First-principles data

With GGA-PBEsol, we obtain for MnAl$_2$O$_4$ spinel an E$_f$ of -2.65 eV atom⁻¹. Experiment gives it a formation enthalpy of -2104.6 kJ/mol (298 K).
With GGA-PBE, we obtain for Co2 Ge2 Ni1 Pt1 Si2 (space group P4mm) a magnetization M of 0.00 Bohr magnetons per atom.
With GGA-PBEsol, we obtain for Al1 As1 Ga1 N1 (space group Cm) (Cm ordering, 56% unlike pairs) a volume per atom of 16.2 Å3/atom.
With HSE06 hybrid DFT, we obtain for ceria (CeO2) (space group Fm-3m) (+1.5% uniaxial strain along [111]) a calculated band gap of 3.44 eV. Experiment gives unstrained CeO2 (fluorite, Fm-3m) a band gap of 3.23 eV (diffuse reflectance).